Computed values

When neutral v_{O} (site 1 of 3) in Hf₃VO₈ (space group C2/m) (36-atom cell) is calculated with PBE0, the net magnetic moment of the simulation cell (spin only) is 5 Bohr magnetons and the largest single-site spin moment (m_max) is 1.627 Bohr magnetons.
When the (010) surface of Sr2Bi2O2Se3 (space group C2/m) (4.1 Å film) is calculated with DFT-HSE06, the electron affinity (EA) is 2.56 eV.
We ran DFT-r2SCAN on PdGeSe (space group Pca2₁) and found that its formation energy per atom is -0.45 eV atom⁻¹.
We ran DFT-HSE06 on As_{P} in Ga₂PSb (space group I-42d) (1 in 10) (remark: doubtful: it includes the strain energy of another functional's geometry) and found that its ΔE_sub is 0.05 eV.
We ran DFT-HSE06 on YTi2Rh3 (space group P4/mmm) (remark: doubtful: it includes the strain energy of another functional's geometry) and found that its formation energy per atom is -0.98 eV atom⁻¹.
We ran DFT-r2SCAN on neutral Alᵢ in TaP (space group I4₁md) (36-atom cell, P-rich) (remark: doubtful) and found that its defect formation energy is 3.62 eV.
When a (100)-oriented surface of D022 VAl₃ (5.6 Å film) is calculated with DFT (LDA), the magnetic moment per atom is 0.10 Bohr magnetons per atom.
When a neutral Se vacancy (6-fold site) in a sheet of In3Se4 (28-atom cell) is calculated with SCAN+rVV10 (remark: doubtful), the WF is 5.15 eV.
We ran r2SCAN+rVV10 on Si_{As} in Sr₅BiAs₂ (space group Fmmm) (1 in 8) and found that its mean density of states in a window of roughly ±0.4 eV centred on E_F is 0.298 states/eV per atom.
We ran v2-sregTM on GeSi₁₂C₃ (space group Cm) and found that its mean density of states in a window of roughly ±0.4 eV centred on E_F is 0.137 states/eV per atom.
When Rh_{Ir} in honeycomb Li₂IrO₃ (1 in 6) is calculated with rev-vdW-DF2, the computed widest DOS gap near the Fermi level E_F is 1.147 eV and the computed highest occupied to lowest unoccupied eigenvalue gap is 0.088 eV. Experiment gives undoped Li2IrO3 (C2/m) a band gap of 0.34 eV (optical conductivity onset).
We ran DFT-PBEsol on ScGeTaO₆ (space group P4₂nm) and found that its volume is 11.0 Å3/atom.
When LaPdZn₂Si (space group Imm2) is calculated with DFT-r2SCAN, the length of lattice vector a is 4.265 Å, the length of lattice vector b is 4.336 Å and the unit cell dimension c is 10.17 Å.
We ran DFT-r2SCAN on neutral V_{Be} (10-fold site) in Be₁₇Hf₂ (space group R-3m) (38-atom cell) and found that its average outward displacement of the defect's nearest neighbors is -0.020 Å and its largest displacement of a host atom is 0.054 Å.
We ran DFT-r2SCAN on a (100)-oriented surface of Na₂Fe₂OSe₂ (space group I4/mmm) (6.0 Å film) and found that its surface energy γ is 0.71 J m⁻².
We ran DFT-PBEsol on a (100)-oriented surface of Sc₆GeTe₅ (space group C2/m) (10.0 Å film) and found that its surface energy γ is 1.00 J m⁻².